DFT results

Crystal	Symmetry	System	experimental value	Theory	Remark	Result
Ba$_{2}$HfS$_{4}$	No. 139	-	-	DFT-r2SCAN	-	static ε$_{r}$ 31.3
MnCrB$_{2}$	No. 38	cell parameters taken from WCrB$_{2}$	-	DFT-PBEsol	without LO-TO splitting	ω$_{max}$(Γ) 689 cm^-1
GeSi$_{3}$C$_{3}$Sn	No. 8	-	-	SevenNet-0 (machine-learned potential)	-	ΔH$_{f}$ 0.23 eV atom⁻¹
VCo$_{3}$Zn$_{2}$	No. 123	-	-	SOGGA	-	C$_{33}$ 278.0 GPa; C$_{44}$ 117.7 GPa; polycrystalline Poisson's ratio ν (Hill average) 0.315; longitudinal sound velocity v$_{l}$ (polycrystalline) 6.092 km s⁻¹; aggregate shear-wave velocity V$_{S}$ 3.167 km s⁻¹; elastic Debye temperature θ$_{D}$ 471.1 K
Au$_{5}$Sn	No. 5	-	Au5Sn (ζ′, hcp, R32): formation enthalpy = -34.8 kJ/mol	r2SCAN+SOC	doubtful: it includes the strain energy of another functional's geometry	ΔH$_{f}$ 0.00 eV atom⁻¹
Zn$_{4}$BiTeSBr	No. 119	-	-	r2SCAN+SOC	-	calculated energy gap 0.00 eV
Pb$_{2}$SnSSe$_{2}$	No. 164	biaxially strained by -1% in the (10$\bar{1}$0) plane	-	BEEF-vdW	without LO-TO splitting	ω$_{max}$(Γ) 196 cm^-1
Ga$_{3}$AlN$_{3}$Sb	No. 8	biaxially strained by +2.4% in the (001) plane	-	DFT-HSE06	-	calculated E$_{g}$^dir 0.708 eV; ΔE vs. the undeformed cell 8.765 meV per atom; ⟨σ$_{∥}$⟩ (tension positive) 3.981 GPa
AlSiP	No. 160	-	-	DFT-r2SCAN	-	isotropic shear modulus μ (Hill approximation) 55.94 GPa; Hill Young's modulus E$_{H}$ 139.3 GPa; C$_{11}$ 173.0 GPa; C$_{12}$ 56.71 GPa; C$_{13}$ 40.55 GPa
Hf$_{2}$Ta$_{3}$Pt	No. 166	-	-	DFT-PBEsol	-	lowest zone-center optical phonon frequency (negative if imaginary) 80.63 cm^-1
W$_{2}$VC$_{2}$Si	No. 8	-	-	DFT-PBEsol	-	ΔH$_{f}$ 0.03 eV atom⁻¹
RbMg4P2As	P4/mmm	-	-	DFT-PBEsol	-	hole effective mass (harmonic mean over directions) 0.868 m₀; isotropic shear modulus μ (Hill approximation) 14.61 GPa; Hill Young's modulus E$_{H}$ 37.56 GPa; C$_{11}$ 86.32 GPa; C$_{12}$ 13.46 GPa
TaMo$_{2}$CrO$_{6}$	No. 146	-	-	PBEsol+DMFT	-	long-time d-shell moment in the paramagnet (maximum over sites) 2.582 μ_B; largest instantaneous d-shell magnetic moment 2.832 μ_B
CaGa3Ge	Cm	-	-	mBEEF	doubtful: it includes the strain energy of another functional's geometry	ΔH$_{f}$ -0.31 eV atom⁻¹
CoNi$_{3}$Cu$_{2}$Sn$_{2}$	No. 69	at a pressure of 1.5 GPa	-	DFT-r2SCAN	-	lowest zone-center optical phonon frequency (negative if imaginary) 73.97 cm^-1
L12 Ni$_{3}$Fe	No. 221	-	volume = 11.14 Å³/atom (diffraction)	mBEEF	-	V/N 10.7 Å³ per atom